First-principles data

We ran hybrid DFT (HSE06) on BaSn3S4 [Pm] and found that its calculated band gap is 1.27 eV.
We ran DD-RSH-CAM with spin-orbit coupling on orthorhombic cadmium metastannate and found that its calculated band gap is 3.54 eV. Experiment gives CdSnO3 (Pnma) an optical gap of 3.0 eV (at an unstated temperature).
We ran hybrid DFT (HSE06) on monoclinic Ti8C3N2 [C2/m, no. 12] and found that its calculated band gap is 0.00 eV.
We ran DFT (r2SCAN) on hexagonal Ca10Si3O24S3F2 [P-6, no. 174] and found that its calculated band gap is 5.32 eV.